DFT results

stannite Cu2ZnGeSe4 in I-42m; HSEsol; calculated smallest valence-to-conduction band separation at the same k-point: 0.90 eV; vs experiment: Cu2ZnGeSe4 (I-4): band gap = 1.38 eV (powder, diffuse reflectance)
Ba2ClCsS4Sn in P21/c, #14; DFT (PBEsol); calculated smallest valence-to-conduction band separation at the same k-point: 2.58 eV